DFT results

1. orthorhombic Gd1 O3 Rb3 (Cmce): r2SCAN volumetric mass density 4.75 g/cc, energy above the lowest-energy combination of other phases 16 meV/atom, atomisation energy per atom 4.19 eV per atom
2. cubic K1 Na1 O6 Ta2 (Fm-3m): r2SCAN volumetric mass density 6.91 g/cc, energy above the lowest-energy combination of other phases 14 meV/atom, atomisation energy per atom 6.39 eV per atom
3. TlBI4 (I41/amd): HSE06 calculated band gap 3.4 eV
4. monoclinic Co1 O5 P1 Pb1 (C2/c): r2SCAN+U volume 12 Å³ per atom
5. tetragonal Ba1 Mn1 P2 Zn1 (P42/mmc): r2SCAN volume 21 Å³ per atom
6. rhombohedral Hf1 N2 Nb1 (R-3m): r2SCAN volumetric mass density 11.10 g/cc, energy above the lowest-energy combination of other phases 100 meV/atom, atomisation energy per atom 7.12 eV per atom, electronic density of states at the Fermi level N(EF) 0.32 per eV per atom
7. rhombohedral Cs1 F3 Ge1 (R3m): r2SCAN+rVV10 E_f -2.7 eV per atom
8. KFeSiO4 (P63): r2SCAN+U+rVV10 E_f -2.4 eV per atom
9. tetragonal Ba1 N4 P2 (I-4m2): r2SCAN volumetric mass density 4.02 g/cc, energy above the lowest-energy combination of other phases 154 meV/atom, atomisation energy per atom 4.88 eV per atom
10. HoPt2Ge (P63/mmc): PBE volumetric mass density 13.85 g/cc, energy above the lowest-energy combination of other phases 52 meV/atom, electronic density of states at the Fermi level N(EF) 0.46 per eV per atom
11. tetragonal Be2 Fe1 Ni1 (I4/mmm): r2SCAN volume 9 Å³ per atom
12. trigonal Ba2 C2 O1 (P-3m1): PBE E_f -0.9 eV per atom
13. rhombohedral Br2 Ni3 O6 Te2 (R-3m): r2SCAN+rVV10 E_f -1.0 eV per atom
14. tetragonal B1 Li1 O2 (I-42d): rev-vdW-DF2 volume 7 Å³ per atom [lab value: B1 Li1 O2 (P21/c): volume = 9.26 Å³/atom (diffraction)]
15. tetragonal Be1 Mn4 Se5 (I-4): r2SCAN+rVV10 maximum altermagnetic splitting ΔE_max 0.16 eV, average altermagnetic spin splitting 0.035 eV, E(lowest non-altermagnetic order) − E(lowest altermagnetic order) 3.3 meV per magnetic atom
16. cubic Cl1 F3 S1 (P-43m): r2SCAN+D4 volumetric mass density 1.90 g/cc, energy above the lowest-energy combination of other phases 55 meV/atom